[PBE] Au2Ca in #74: bulk modulus = 67 GPa
[r2SCAN] LuNiSi3 in #65: bulk modulus = 133 GPa
[r2SCAN] AsCs2O6V in #11: bulk modulus = 25 GPa
[PBE] VNiB2 in Pnma: bulk modulus = 260 GPa
[r2SCAN] AgAsCa in #189: bulk modulus = 67 GPa
[r²SCAN+rVV10] K2La2O10Ti3 in #139: bulk modulus = 124 GPa
[r²SCAN+rVV10] Bi2O3 in #11: bulk modulus = 54 GPa; vs measured: Bi2O3 (alpha, monoclinic, P21/c): bulk modulus 85.4 GPa (powder, 300 K, high-pressure synchrotron XRD)
[r2SCAN] HgNb4 in #166: bulk modulus = 166 GPa
[r2SCAN] SrCO3 in P21/m: bulk modulus = 63 GPa; vs measured: SrCO3 (strontianite, Pnma): bulk modulus 58 GPa (diamond-anvil direct volume measurement)
[r2SCAN] Al4CaNi in #63: bulk modulus = 81 GPa
[r2SCAN] Si2V in #139: bulk modulus = 187 GPa; vs measured: Si2V (P6222): bulk modulus 167.2 GPa (single crystal, Hill average of measured single-crystal elastic constants)
[r2SCAN] B2Cd5Ti2Zn2 in #187: bulk modulus = 88 GPa
[r2SCAN] CuLi2Pt3 in #194: bulk modulus = 145 GPa
[PBE] ReO3 in P6322: bulk modulus = 173 GPa; vs measured: ReO3 (phase not stated): bulk modulus 200 GPa (isothermal, linear P-V fit below 0.5 GPa, static compression)
[r2SCAN] BeCrTe2Ti4 in #140: bulk modulus = 108 GPa
[r2SCAN] BiInO3 in Pna21: bulk modulus = 105 GPa